Computed values

We ran M06 on Ga₂Al₂B₂Sb₅P [C2] and found that its calculated band gap is 1.2 eV. We ran r²SCAN+SOC on NaZnSeH [R3̄m] (+1.5% biaxial strain in the (11-20) plane, other dimensions held) and found that its calculated band gap is 2.6 eV. We ran DFT (r2SCAN) on hexagonal InFeO₃ (remark: not the ground state) and found that its largest spin moment on one atom is 4.001 μB. When indium aluminum arsenide (In₅AlAs₆) [P3m1] (-2.25% uniaxial strain along [1-100]) is calculated with DFT (r2SCAN), the mean transverse strain is 0.610 %. We ran hybrid DFT (HSE06) on ordered Al₀.₂₅Ga₀.₇₅As₀.₂₅Sb₀.₇₅ [Pmm2] and found that its calculated band gap is 0.8 eV. When SO3 [P21/c] (+2% biaxial strain in the (010) plane) is calculated with PBE0-1/3, the calculated smallest direct gap is 9.326 eV. We ran optB88-vdW on intermetallic PtZn₃ [P6̄m2] and found that its density of states within about 0.2 eV of the Fermi level is 0.375 states/eV per atom, its mean Fermi velocity is 7.649 10⁵ m/s, its shear modulus (Hill average) is 29.10 GPa, its Young's modulus (Hill average) is 79.73 GPa, its elastic constant C11 is 131.7 GPa and its elastic constant C12 is 79.56 GPa. We ran DFT (LDA) on Ta₂WCB₂ [Amm2] and found that its density of states within about 0.2 eV of the Fermi level is 0.549 states/eV per atom. When lead aluminum niobium oxide (Pb₂AlNbO₆) [Fm3̄m] is calculated with DFT (r2SCAN), the hole mass (harmonic mean over directions) is 0.454 m_e and the highest zone-centre vibration of the computed cell is 814.6 cm⁻¹. When cadmium mercury zinc sulfide (CdHgZn₅S₇) [R3m] is calculated with DFT (LDA) (remark: doubtful: it includes the strain energy of another functional's geometry), the formation energy is -0.7 eV/atom. When Sb₃GaSe₃STe₂ [Cm] is calculated with HSE06+D3(BJ) (remark: doubtful: it includes the strain energy of another functional's geometry), the energy of mixing from Sb3GaSe4Te2 and Sb3GaS4Te2 in the Cm structure is -5.374 meV/atom. When ordered AlP₀.₅As₀.₃₇₅Sb₀.₁₂₅ [P3m1] is calculated with HISS+SOC, the mean electron effective mass is 0.38 m_e. When SrSi₄O₉ [P6̄c2] is calculated with DFT (r2SCAN), the mean electronic relative permittivity is 2.682, the long-wavelength refractive index (mean over directions) is 1.638 and the birefringence (extraordinary less ordinary index) is -0.014. We ran rigid-ion Morse (force field) on ordered Mg₀.₆Zn₀.₄O [I4/mmm] (+5.4% shear strain between [001] and [100]) and found that its energy relative to the unstrained cell is 9.504 meV/atom and its shear stress is 6.044 GPa. We ran r²SCAN+rVV10 on Al2PtPd [P4/mmm] (on the lattice of Mg2PtPd) and found that its density of states within about 0.2 eV of the Fermi level is 0.383 states/eV per atom and its mean Fermi velocity is 7.300 10⁵ m/s. When Ti₂Sn₃S₇Se₃ [P3m1] (+1.5% uniaxial strain along [11-20], other dimensions held) is calculated with r²SCAN+D3(BJ), the lowest optical phonon at the zone centre (negative if imaginary) is 14.61 cm⁻¹. We ran hybrid DFT (HSE06) on cesium gold cadmium iodide (Cs₂AuCdI) [P4/nmm] (at 8 GPa) and found that its calculated band gap is 0.0 eV. When intermetallic WTa₃ [Cmmm] is calculated with DFT (r2SCAN), the phonon-limited resistivity at 300 K is 14 μΩ cm. When sodium scandium manganese chloride (NaScMnCl₆) [P312] is calculated with r²SCAN+rVV10, the largest spin moment on one atom is 4.553 μB. When intermetallic Ti₂AgCu [P4mm] is calculated with hybrid DFT (HSE06), the formation energy is -0.1 eV/atom. We ran HSE12s on cesium sodium chromium chloride (CsNaCrCl₆) [P312] (on the lattice of CsNaMoCl6) and found that its net magnetic moment is 0.2 μB/atom. Measurements on CdTe (F-43m) find a volume of 34.01 Å³/atom (diffraction). We ran bond-order (force field) on cadmium telluride (CdTe) and found that its volume is 34 Å³/atom. When zinc-blende BeS [F-43m] (at 1.5 GPa) is calculated with DFT (PBEsol), the calculated smallest direct gap is 5.540 eV. When lithium copper arsenide (Li₂CuAs) [P6₃/mmc] is calculated with HSEsol, the calculated band gap is 0.0 eV.